Simulation summary

tetragonal TaP (I41md, no. 109) by r2SCAN meta-GGA -> computed bandgap energy 0.00 eV; vs measured: band gap = 0 eV (metallic, no gap)
Si3GeC2 (C2) by GFN1-xTB (tight binding) (remark: doubtful: it relaxed to a cell whose proportions differ from the given one's by over 8%) -> computed bandgap energy 0.00 eV